Within DFT (r2SCAN), FeNi2P2O8 [No. 14] is found to have a magnetic moment of 0.00 μB per atom.
Within DFT (r2SCAN), FeBiBr [No. 31] is found to have a magnetic moment of 0.78 μB per atom.
Within DFT (LDA), VPt3S8 [No. 10] is found to have a magnetic moment of 0.10 μB per atom.
Within rVV10+U, Cs2MnF6 [No. 225] is found to have a magnetic moment of 0.33 μB per atom.
Within r2SCAN+rVV10, YMn2O4 [No. 166] is found to have a magnetic moment of 1.29 μB per atom.
Within DFT-PBE, Fe4Co3 [R3] (at 5 GPa) is found to have a magnetic moment of 2.12 μB per atom.
Within DFT-PBEsol, FeCoB2 [No. 31] ((001) in-plane biaxial strain of +1%) is found to have a magnetic moment of 0.28 μB per atom.
PrOCl [P4/nmm] (+3% biaxial strain in the (001) plane, other dimensions held) was studied in DFT-PBE, where its magnetic moment equals 0.67 μB per atom.
Within optB88-vdW, Sr2HfRuO6 [I4/m] is found to have a magnetic moment of 0.20 μB per atom.
Within DFT-PBEsol, Mn2ZnHgSb4 [No. 164] (remark: not the ground state) is found to have a magnetic moment of 0.63 μB per atom.
Within DFT-PBE, Ba2TiVS6 [No. 164] ((0001) in-plane biaxial strain of -2%) is found to have a magnetic moment of 0.03 μB per atom.
Sr2ZrRuO6 [No. 123] was studied in hybrid DFT (HSE06) (remark: not the ground state), where its magnetic moment equals 0.21 μB per atom.
Within DFT (r2SCAN), B2 HfCo [No. 221] is found to have a magnetic moment of 0.49 μB per atom.
Cu2NiF5 [No. 15] was studied in PBE+U, where its magnetic moment equals 0.38 μB per atom.
Within DFT-PBE, Bi2RuFeO6 [No. 25] (remark: doubtful) is found to have a magnetic moment of 0.33 μB per atom.
cubic perovskite BaRuO3 [Pm-3m] (on the lattice of SrRuO3) was studied in DFT-PBE, where its magnetic moment equals 0.31 μB per atom. Experiment gives unstrained BaRuO3 (3C cubic perovskite, Pm-3m) a saturation moment per atom of 0.16 μB.
CoCu [P-6m2] (-2.4% biaxial strain in the (11-20) plane, other dimensions held) was studied in DFT-PBEsol, where its magnetic moment equals 0.76 μB per atom.
Ba2HfRuO6 [P4/mmm] (-1.6% biaxial strain in the (001) plane) was studied in DFT-PBEsol (remark: not the ground state), where its magnetic moment equals 0.11 μB per atom.
alpha-MnS ((001) in-plane biaxial strain of +2.4%) was studied in revPBE (remark: not the ground state), where its magnetic moment equals 2.33 μB per atom.
Within DFT (LDA), LaBiFe2O6 [No. 146] ((0001) in-plane biaxial strain of +1.6%) is found to have a magnetic moment of 0.70 μB per atom.
A sheet of MnSb2F12 (+1.5% uniaxial strain in its plane, at right angles to a shortest lattice vector, other dimensions held) was studied in DFT (r2SCAN), where its magnetic moment equals 0.33 μB per atom.
Mn2GaSi [Pmn21] (spins ferromagnetic) was studied in DFT (r2SCAN), where its magnetic moment equals 1.35 μB per atom.
Within DFT-PBE, PtNi2 [P-3m1] is found to have a magnetic moment of 0.53 μB per atom.
Within r2SCAN+D3(BJ)-ATM, CuScPCl [No. 160] is found to have a magnetic moment of 0.12 μB per atom.
Ba3NiSi2O8 [No. 15] was studied in PBE+U, where its magnetic moment equals 0.14 μB per atom.
Fe9Co5Ni2 [No. 123] was studied in DFT-PBEsol, where its magnetic moment equals 2.15 μB per atom.
CrMn3O8 [P63mc] was studied in PBE+U, where its magnetic moment equals 0.92 μB per atom.
Within rSCAN, Bi2FeAlO6 [C2/m] (remark: doubtful: the result may owe much to the strain of another method's geometry) is found to have a magnetic moment of 0.46 μB per atom.
Within DFT-PBEsol, AgPdMn2As2 [P-4m2] (remark: not the ground state) is found to have a magnetic moment of 1.34 μB per atom.
Within PBE+D3(BJ), MoVS4 [No. 187] ((0001) in-plane biaxial strain of -2.4%) is found to have a magnetic moment of 0.10 μB per atom.
Fe [I4/mmm] was studied in LAK, where its magnetic moment equals 0.00 μB per atom. Measurements on Fe (bct, I4/mmm) find a saturation moment per atom of 2.2 μB (40 K, 0.8 nm film on MgO(001), Au capped, polarised neutron reflection).
Y2Co3Ge5 [C2/c] was studied in DFT-PBE, where its magnetic moment equals 0.06 μB per atom.